We ran r2SCAN on BaPbGaF7 [No. 2] and found that its net magnetic moment is 0.0 μB/atom. When GaSb with 10^19.72 beryllium dopant atoms per cubic centimetre, synthesized at 700 °C with the anion share set to 0.8 is calculated with VASP (PBEsol), the log10 of the holes per cm³ is 19.74, the log10 of the compensating charge per cm³ is 15.16, the log10 of the solubility per cm³ is 20.50 and the supersaturation is -0.428 eV. We ran r2SCAN+rVV10 on the (0001) surface of kagome CsTi3Bi5 and found that its work function is 2.4 eV. When TmB2C2 [P4/mbm] is calculated with r2SCAN, the volume is 10 Å³/atom. In the lab, it shows a volume of 9.86 Å³/atom (diffraction).